First-principles data

CaF2 in Fm-3m by DFT-PBEsol => lowest zone-center optical phonon frequency (negative if imaginary) 252.9 cm-1, lattice thermal conductivity at 300 K, averaged over x, y and z 9.440 W/(m·K), mean κ_lat of the monoisotopic crystal at T = 300 K 9.485 W/(m·K) [observed: thermal conductivity 10 W/(m K) (fluorite, 273 K)]
Zr2NbB6 in No. 166 by DFT-PBEsol => B0 267 GPa
cubic gallium monoarsenide, -4.5% biaxial strain in the (111) plane by GW (G0W0@LDA) => calculated VBM–CBM gap 1.1 eV [observed: unstrained GaAs (F-43m): band gap 1.37 eV (surface-barrier photoresponse)]
zincblende iron mononitride in No. 216 by DFT-PBEsol => density ρ 6.320 g/cc, average nearest-neighbor distance ⟨dNN⟩ 1.813 Å, cell parameter a 4.187 Å, Fe-site bond length averaged over the 4 nearest neighbours 1.813 Å [observed: a = 4.307 Å (diffraction)]
CuPt-ordered InGaP2 in No. 160 by DFT (r2SCAN) => mh* (harmonic average over directions) 0.203 m_e
SrSn3Te4 in No. 221 by DFT (LDA) => arithmetic mean of the Voigt and Reuss shear moduli 25.23 GPa, Young's modulus E in the Hill approximation 64.52 GPa, frequency of the highest optical mode at Γ in the computed cell 165.2 cm-1, polycrystalline Poisson's ratio ν (Hill average) 0.279, longitudinal sound velocity vl (polycrystalline) 3.615 km/s, aggregate shear-wave velocity VS 2.003 km/s
Ba4Cl5F3 in P-43m by DFT-PBEsol => volume per atom 27 Å^3/atom
AlGaP2 in No. 160 by PW91 => volume per atom 21 Å^3/atom